Calculated properties

Compound & Space group & Method & Result & observed \\
\hline
NaSr$_2$SbO & No. 123 & ωB97X & atomic volume 25.1 A^3/atom & - \\
ZrGa$_2$Al & No. 119 & PBEsol & θ$_D$^el 464.2 K & - \\
CaY$_2$InS & No. 123 & BLYP+U & mean density of states in a window of roughly ±0.2 eV centred on E$_F$ 0.476 states/eV per atom & - \\
SrO & P42/mnm & r²SCAN & atomic volume 22.6 A^3/atom & SrO (Fm-3m): volume 17.18 Å³/atom (diffraction) \\